Computed values

We ran PET-OMat-S (machine-learned potential) on tetragonal HgIn4Pd [P4/mmm, #123] and found that its min. optical phonon freq. at Γ (imag. as negative) is 42.81 cm-1. We ran HSE06 on SrCuSeF [P4/nmm] (on the lattice of SrCuSF) and found that its calculated Eg (direct) is 3.086 eV. Experimentally, SrCuSeF (P4/nmm) has an optical gap of 2.8 eV (at an unstated temperature, by optical transmission, on a film). We ran PBEsol on monoclinic O5SeSn [C2/c, #15] and found that its effective mass of electrons is 0.46 m0. When tetragonal ordered YAs0.125P0.375Sb0.5 [I4/mmm, #139] is calculated with r2SCAN, the density of states within about 0.4 eV of the Fermi energy is 0.095 states/eV per atom.